{"compound": "TaMo15", "space_group": "Pm-3m", "method": "r²SCAN", "bulk modulus [GPa]": 268}
{"compound": "ordered LaNiGa₀.₅Al₀.₅", "space_group": "Pm", "method": "r²SCAN", "volume [Å³ per atom]": 19.9}
{"compound": "Ag₆Br₁₂Re", "space_group": "R-3", "method": "r2SCAN+rVV10", "nearest neighbours (Re–Br) [Å]": 2.49, "nearest neighbours (Ag–Br) [Å]": 2.66}
{"compound": "LaN₃Ta", "space_group": "Cm", "method": "r²SCAN", "elastic constant (C44) [GPa]": 114, "elastic constant (C55) [GPa]": 48.3, "elastic constant (C66) [GPa]": 126, "elastic constant (C15) [GPa]": 34.9, "elastic constant (C25) [GPa]": -4.2, "elastic constant (C35) [GPa]": -0.3}
{"compound": "AgSb₂Zr₆", "space_group": "P-62m", "method": "r²SCAN", "shear modulus [GPa]": 57.4, "Young's modulus [GPa]": 148, "Poisson ratio": 0.29, "density [g/cm³]": 7.42, "hydrostatic bulk modulus [GPa]": 116, "universal anisotropy index": 0.27}
{"compound": "Ag₅Mg₂", "space_group": "C2/c", "method": "r²SCAN", "resistivity times mean free path along worst axis [×10⁻¹⁶ Ω m²]": 15.3}
{"compound": "Au₆VZn", "space_group": "P4/mmm", "method": "r²SCAN", "electrons per atom (filled shells, V 3d)": 3.9, "band centre from the Fermi level (filled shells, V 3d) [eV]": -1.21, "electrons per atom (filled shells, Au 5d)": 9.7, "band centre from the Fermi level (filled shells, Au 5d) [eV]": -4.68, "electrons per atom (filled shells, Zn 3d)": 10, "band centre from the Fermi level (filled shells, Zn 3d) [eV]": -7.83}
{"compound": "Zr3Pd2Zn", "space_group": "P4mm", "method": "r²SCAN", "shear modulus [GPa]": 44.7, "Young's modulus [GPa]": 120, "Poisson ratio": 0.35, "density [g/cm³]": 8.25, "hydrostatic bulk modulus [GPa]": 130, "universal anisotropy index": 0.67}
{"compound": "PdSi₆₄", "space_group": "P-43m", "method": "r²SCAN", "gap slope with pressure [meV/GPa]": -13.7, "computed gap slope with log volume [eV]": 1.33, "hydrostatic bulk modulus [GPa]": 97.4}
{"compound": "Au₃Pd₃Y", "space_group": "R-3", "method": "r²SCAN", "interband ε2 (0.5 eV)": 108, "interband ε2 (0.75 eV)": 42, "interband ε2 (1 eV)": 27, "interband ε2 (1.25 eV)": 24, "interband ε2 (1.5 eV)": 24, "interband ε2 (2 eV)": 18}
{"compound": "GaLaSn", "space_group": "P3m1", "method": "r²SCAN", "sunlight absorbed by an opaque piece [%]": 47, "daylight through a 10 nm film [%]": 22, "width of hyperbolic range [eV]": 0.00, "mean interband ε2 from 800 to 2500 nm": 33}
{"compound": "Cs2MnPo2", "space_group": "Ibam", "method": "r2SCAN+rVV10 shifted to the HSE06 gap", "refractive index at long wavelengths": 2.26, "electronic permittivity": 5.11, "refractive index at 589 nm": 2.49, "birefringence at long wavelengths": 0.135, "birefringence at 589 nm": 0.206, "onset of direct absorption at 1 per μm [eV]": 2.60}
{"compound": "BaSrCa2Ag4", "space_group": "R-3m", "method": "r²SCAN", "interband ε2 (0.5 eV)": 58, "interband ε2 (0.75 eV)": 20, "interband ε2 (1 eV)": 8.6, "interband ε2 (1.25 eV)": 5.6, "interband ε2 (1.5 eV)": 5.3, "interband ε2 (2 eV)": 8.7}
{"compound": "calcium metaborate (CaB₂O₄)", "space_group": "P6₃", "method": "r²SCAN", "volume [Å³ per atom]": 8.9, "experiment": "CaB2O4 (Pccn): volume = 10.35 Å³/atom (diffraction)"}
{"compound": "Zr4C2O", "space_group": "C2/m", "method": "r²SCAN", "mean Bader basin volume (Zr) [Å³]": 15.6, "mean Bader basin volume (C) [Å³]": 13.8, "mean Bader basin volume (O) [Å³]": 11.6}
{"compound": "Fr2Sn(NH2)6", "space_group": "P-3", "method": "r2SCAN + spin-orbit coupling", "valence spin splitting [meV]": 0.00, "valence spin splitting coefficient α [eV Å]": 0.00, "conduction spin splitting [meV]": 0.00, "conduction spin splitting coefficient α [eV Å]": 0.00}
{"compound": "C₇Mn₂Y₅", "space_group": "Cmmm", "method": "r²SCAN", "field gradient Vzz (Mn) [×10²¹ V/m²]": -7.38, "field gradient's asymmetry (Mn)": 0.23, "quadrupole coupling size (Mn) [MHz]": 58.9, "highest NQR line (Mn) [MHz]": 17.5}
{"compound": "P₂PdSi₃", "space_group": "P1", "method": "r²SCAN", "electron density of states mass [m_e]": 0.31, "effective density of conduction states at 300 K [per cm³]": 4.3e+18, "distance to the next conduction band [eV]": 0.87, "hole mass [m_e]": 0.32, "hole density of states mass [m_e]": 0.67, "effective density of valence states at 300 K [per cm³]": 1.4e+19}
{"compound": "Co₄Mn₃V", "space_group": "I4/mmm", "method": "r²SCAN", "mean Bader basin volume (V) [Å³]": 9.7, "mean Bader basin volume (Mn) [Å³]": 11.0, "mean Bader basin volume (Co) [Å³]": 13.0}
{"compound": "CaHP", "space_group": "P2₁/m", "method": "HSE", "computed band gap [eV]": 1.28}
{"compound": "Na₃NpSe₈Y₃", "space_group": "R-3m", "method": "r2SCAN+rVV10", "electron density of states mass [m_e]": 7.1, "effective density of conduction states at 300 K [per cm³]": 4.8e+20, "distance to the next conduction band of its spin [eV]": 0.02, "hole mass [m_e]": 7.4, "hole density of states mass [m_e]": 5.9, "effective density of valence states at 300 K [per cm³]": 3.6e+20}
{"compound": "Cu₃MoZr₄", "space_group": "P4/mmm", "method": "r²SCAN", "states at the Fermi level [per eV per atom]": 0.67}
{"compound": "AgPdTe₂", "space_group": "Pmma", "method": "r²SCAN", "absorption of a small sphere in water (400 to 700 nm) [μm²/μm³]": 34, "absorption of a small sphere in water (700 to 1350 nm) [μm²/μm³]": 4.4}
{"compound": "Ag₂Ca₃Sn", "space_group": "P4/mmm", "method": "r²SCAN", "plasma frequency [eV]": 5.40, "rms Fermi velocity [×10⁵ m/s]": 7.67, "resistivity times mean free path [×10⁻¹⁶ Ω m²]": 13.9, "lowest plasma frequency [eV]": 3.83, "highest plasma frequency [eV]": 6.03, "resistivity times mean free path along best axis [×10⁻¹⁶ Ω m²]": 10.9}